Simulation summary

- zirconium niobium palladium silicide (ZrNb2PdSi4) in No. 6: PBEsol ⟨d⟩ from the Pd site to its 7 NNs 2.599 angstrom
- lead hafnium titanium oxide (Pb2HfTiO6) in No. 99, under uniaxial strain of +0.5% in the [001] direction: PBEsol calculated E_gap 2.40 eV
- magnesium zinc telluride (Mg3ZnTe4) in No. 215, -2% (111) biaxial strain: PBE0@PBE calculated minimum direct band gap 3.279 eV
- titanium monotelluride in No. 216: PBE (remark: doubtful) highest spin moment of any atom 1.340 μ_B
- ZnPbSeTe in No. 156: LDA mean atomic volume 30.4 Å³ per atom
- MnCoB4 in Pmm2: PBEsol density of states N(E) averaged over approximately EF ± 0.2 eV 0.265 states/eV per atom
- strontium lead niobium oxide (SrPbNb2O6) in No. 123, +1% (001) biaxial strain: PBE mean atomic volume 13.7 Å³ per atom
- SnSi2C3 in No. 8: PBEsol density of states N(E) averaged over approximately EF ± 0.4 eV 0.239 states/eV per atom
- scandium zinc thallium carbide (ScZnTlC2) in No. 115: SCAN (remark: doubtful) density of states N(E) averaged over approximately EF ± 0.2 eV 0.200 states/eV per atom
- W2S3Se in No. 8, under uniaxial strain of -0.5% in the [010] direction: PBE+D3(BJ) energy relative to the unstrained structure 0.364 meV per atom, uniaxial stress (tension positive) -1.151 GPa
- BaInBi intermetallic in No. 109: LAK density of states N(E) averaged over approximately EF ± 0.2 eV 0.448 states/eV per atom
- SmNd intermetallic in No. 194: MACE-MPA-0 (machine-learned potential) min. optical phonon freq. at Γ (imag. as negative) 37.86 cm-1
- CuBiOTe in P4/nmm, +1% biaxial strain in the (001) plane: r²SCAN a-axis lattice constant 4.071 angstrom, unit-cell edge length c 9.536 angstrom, mass density 8.747 g cm⁻³, nearest-neighbor distance averaged over all atoms 2.506 angstrom, shortest Bi nearest-neighbour distance 2.362 angstrom, first-shell Bi bond distance (max.) 2.362 angstrom [expt.: unstrained CuBiOTe (tetragonal layered, P4/nmm): a = 4.038, c = 9.518 Å (XRD refinement)]
- wurtzite InP in P63mc, +3% uniaxial strain along [0001]: revPBE (remark: without LO-TO splitting) highest phonon wavenumber at q = 0 (without LO–TO splitting) 293 cm-1 [expt.: InP (F-43m): highest zone-centre phonon 304 cm⁻¹ (at room temperature, by Raman scattering, on a single crystal)]
- PtSnS2Se2 in No. 12: r²SCAN+rVV10 mass density 6.353 g cm⁻³, nearest-neighbor distance averaged over all atoms 2.477 angstrom, a-axis lattice constant 13.37 angstrom, unit-cell edge length b 3.670 angstrom, unit-cell edge length c 6.349 angstrom, conventional-cell β 115.9 degrees
- Bi2AuAlSe5 in P3m1: rev-vdW-DF2 (remark: doubtful) density of states N(E) averaged over approximately EF ± 0.2 eV 0.164 states/eV per atom
- CdI2-type platinum diselenide, applied [1-100]–[0001] shear of +2.25%: rev-vdW-DF2 calculated E_gap 0.00 eV [expt.: PtSe2 (1T, P-3m1): band gap 0.62 eV (film, bilayer, scanning tunneling spectroscopy)]
- W4S5Se3 in No. 156: AM05 calculated minimum direct band gap 1.436 eV
- MgCd5S2Se4 in No. 156: PET-OMat-S (machine-learned potential) formation enthalpy -0.73 eV per atom
- Li2Sr2CTe in Pmn21: HSE06@PBE calculated E_gap 1.18 eV
- hafnium titanium nitride (Hf3TiN4) in No. 221, -1.5% (001) biaxial strain: r²SCAN density of states N(E) averaged over approximately EF ± 0.2 eV 0.360 states/eV per atom, energy relative to the unstrained structure 11.18 meV per atom, avg. in-plane stress (+ = tension) -11.06 GPa
- rock-salt HgTe in Fm-3m: PBEsol mean atomic volume 27.0 Å³ per atom [expt.: HgTe (F-43m): volume 34.01 Å³/atom (diffraction)]
- cubic perovskite lead titanate, initial space group: Pm-3m: PBE mass density 8.064 g cm⁻³, nearest-neighbor distance averaged over all atoms 2.148 angstrom, a-axis lattice constant 3.966 angstrom, minimum nearest-neighbour distance for Pb 2.805 angstrom [expt.: a = 3.97 Å (cubic); PbTiO3 (P4mm): density 7.78 g/cm³ (ceramic)]
- sodium iodide in No. 225, +2.4% (110) biaxial strain: PBEsol mean atomic volume 33.6 Å³ per atom [expt.: unstrained NaI (Fm-3m): volume 33.90 Å³/atom (diffraction)]
- Mo2S2SeTe in No. 156, under uniaxial strain of +2% in the [11-20] direction: GW (G₀W₀@PBE) calculated E_gap 0.64 eV
- barium calcium tungsten sulfide (Ba2CaWS6) in No. 87, (100) biaxial strain, ε∥ = +3%, ε⊥ = 0: PBEsol avg. in-plane stress (+ = tension) 3.638 GPa
- SnGeSe4 in No. 164, under uniaxial strain of -1.2% in the [0001] direction: r²SCAN+D3(BJ) ⟨ε⊥⟩ 0.114 %
- barium zirconium titanium oxide (Ba2ZrTiO6) in No. 123: PBEsol a-axis lattice constant 4.095 angstrom, unit-cell edge length c 8.120 angstrom, mass density 6.217 g cm⁻³, nearest-neighbor distance averaged over all atoms 2.168 angstrom, shortest O nearest-neighbour distance 1.934 angstrom, first-shell O bond distance (max.) 2.126 angstrom
- Zn2SSe in No. 115: r²SCAN+D3(BJ)-ATM elastic stiffness constant C33 100.2 GPa, elastic stiffness constant C44 45.34 GPa, Hill-averaged Poisson ratio 0.306, polycrystalline longitudinal sound velocity 4.940 km/s, shear sound speed (polycrystalline) 2.610 km/s, Debye temperature from elastic constants 315.5 K
- yttrium scandium indium nitride (YSc2InN4) in No. 166: PET-OMAD-S+D3(BJ) (machine-learned potential) mean atomic volume 12.0 Å³ per atom
- alpha-quartz silica in No. 154, +3.6% (0001) biaxial strain: GW (G₀W₀@PBEsol) calculated E_gap 8.68 eV [expt.: unstrained SiO2 (quartz, P3121): band gap 9.0 eV (approximate)]
- Cs2AuCuO2 in C2/m: PBEsol incompressibility 20 GPa